Computed values

[GFN1-xTB (tight binding)] W2MoVS8 [Pmm2]: compression modulus = 53 GPa
[DFT-PBEsol] barium hydride fluoride (BaHF) [F-43m, cubic]: compression modulus = 46 GPa
[PET-OMat-S (machine-learned potential)] Ru2P [Fm-3m]: compression modulus = 232 GPa
[DFT-PBEsol] IrCu [P4/mmm, tetragonal]: compression modulus = 260 GPa
[DFT (LDA)] Zn3SeTe2 [P3m1]: compression modulus = 60 GPa
[PET-MAD-S 1.6 (machine-learned potential)] In4GaBN6 [Cm]: compression modulus = 176 GPa
[MACE-MPA-0 (machine-learned potential)] zincblende cadmium selenide, constrained to the HgSe lattice: compression modulus = 35 GPa; vs experimental value: unstrained CdSe (wurtzite, P63mc): bulk modulus 53 GPa
[MACE-MPA-0 (machine-learned potential)] InBP₂ [P-4m2, tetragonal]: compression modulus = 80 GPa
[DFT-PBEsol] chalcopyrite zinc tin arsenide [I-42d, tetragonal]: compression modulus = 61 GPa
[DFT-r2SCAN] Ba2TiZrO6 [P4/mmm]: compression modulus = 169 GPa
[DFT-PBEsol] VZr₃C₄ [Pm-3m, cubic]: compression modulus = 245 GPa
[SevenNet-0 (machine-learned potential)] Pb₂K [Fd-3m, cubic]: compression modulus = 21 GPa
[DFT-PBE] AlGaSb₂ [C2/m, monoclinic]: compression modulus = 51 GPa
[PET-OMAD-S (machine-learned potential)] AgSbAsI [Pmc2₁, orthorhombic] (remark: doubtful: it relaxed to a cell whose proportions differ from the given one's by over 8%): compression modulus = 22 GPa
[DFT-PBEsol] Co [Fm-3m]: compression modulus = 249 GPa; vs experimental value: bulk modulus 187 GPa (fcc)
[DFT (LDA)] copper (Cu): compression modulus = 201 GPa; vs experimental value: bulk modulus 140 GPa (fcc)